Simulation summary

## In$_2$Ba$_3$Se$_6$ (space group I4/mmm)
vdW-DF-C09 results
remark: without LO-TO splitting
highest phonon wavenumber at q = 0 (without LO–TO splitting): 249 1/cm

## CrF$_3$ (space group Pm$\bar{3}$m)
GGA-PBEsol results
crystal density: 5.179 g/cm³
average distance from each atom to its closest neighbor: 2.312 Å
unit-cell edge length a: 3.269 Å
avg. NN distance at the F site (12 neighbors): 2.312 Å
expt.: CrF3 (R-3c): density = 3.8 g/cm³ (288 to 298 K)

## Nb$_3$Si$_2$ (space group P4/mbm), (100)-plane biaxial strain: +1.6%, cell clamped out of plane
WC results
N(E) within ~0.2 eV of E$_F$: 0.701 states/eV per atom

## La5LuSb6 (space group C2/m)
r²SCAN results
N(E) within ~0.4 eV of E$_F$: 0.121 states/eV per atom

## InVO4 (space group I41/a), +4.5% shear strain between [100] and [001]
GLLB-SC results
effective mass of electrons: 1.26 m₀

## Ti$_3$N$_2$O (space group C2/m)
r2SCAN+D3(BJ)-ATM results
N(E) within ~0.4 eV of E$_F$: 0.427 states/eV per atom

## Co$_2$FeS$_4$ (space group C2/m)
GGA-PBEsol results
crystal density: 5.521 g/cm³
average distance from each atom to its closest neighbor: 2.202 Å
unit-cell edge length a: 11.02 Å
b-axis length: 3.293 Å
unit-cell edge length c: 5.701 Å
cell angle beta (conventional cell): 118.6 °

## AlLaSrO$_4$ (space group I4mm)
TPSS results
effective mass of electrons: 0.63 m₀

## Al$_2$FeZr$_6$ (space group P$\bar{6}$2m)
vdW-DF2 results
N(E) within ~0.2 eV of E$_F$: 1.112 states/eV per atom

## Co$_2$Nb$_5$ (space group I4/mmm)
HSE results
calculated band-gap energy: 0.00 eV

## C$_2$H$_3$P (space group Cmc2$_1$)
r2SCAN+D3(BJ) results
hole effective mass (harmonic mean over directions): 2.257 m₀

## Cs2TlCl5 (space group I4mm)
DFT-LDA results
Debye temperature from elastic constants: 119.1 K

## Hg$_2$CdZn$_2$Se$_2$Te$_3$ (space group P1), Cm ordering, 46% unlike pairs
GGA-PBEsol results
relative energy taking the Cm atomic ordering with 54% unlike-species pairs as zero: 1.037 meV atom⁻¹

## Pb$_4$SSe$_2$Te (space group Fmmm)
PET-MAD-S 1.6 (machine-learned potential) results
average volume per atom: 30.4 Å³/atom

## Pt$_9$Zr$_2$Mg (space group P4/mmm), -1% biaxial strain parallel to (110)
EAM (force field) results
average volume per atom: 16.9 Å³/atom

## V$_4$WTa$_5$ (space group P4/mmm)
MACE-MPA-0 (machine-learned potential) results
average volume per atom: 16.0 Å³/atom

## NiMnPd$_6$S$_8$ (space group P2/m), uniaxial strain ∥ [100]: -0.5%
HSE results
largest atomic spin magnetic moment: 4.328 μB

## ordered GaTe$_{0.5}$Se$_{0.5}$ (space group P$\bar{6}$m2)
DFT-LDA results
calculated band-gap energy: 0.31 eV
expt.: GaTe0.5Se0.5 (alloy, monoclinic, C2/m): band gap = 1.8 eV (nanostructure, photoluminescence)

## Cr$_7$Mo (space group I4/mmm), pressure: 6 GPa
HSE results
average volume per atom: 11.5 Å³/atom

## V$_2$ErRb$_3$O$_8$ (space group P$\bar{3}$m1), +1.2% biaxial strain parallel to (11$\bar{2}$0)
HSE results
remark: not the ground state
magnetic moment: 0.21 Bohr magnetons per atom

## LiH$_3$O$_2$ (space group C2/m), -0.75% biaxial strain parallel to (001)
r2SCAN-L results
calculated band-gap energy: 5.22 eV

## CuMn$_7$O$_8$ (space group P4/mmm)
GGA-PBEsol results
remark: not the ground state
calculated band-gap energy: 0.00 eV

## Ru$_2$CeAs$_2$ (space group I4/mmm), +2% biaxial strain parallel to (001)
DFT-LDA results
magnetic moment: 0.09 Bohr magnetons per atom
expt.: unstrained Ru2CeAs2 (I4/mmm): saturation moment per atom = 0.234 μB (powder, in a saturating field, along c, 2 K, high-field magnetisation along the easy axis)

## Hf5Te4 (space group I4/m), +1% biaxial strain in the (001) plane
BLYP results
N(E) within ~0.2 eV of E$_F$: 0.559 states/eV per atom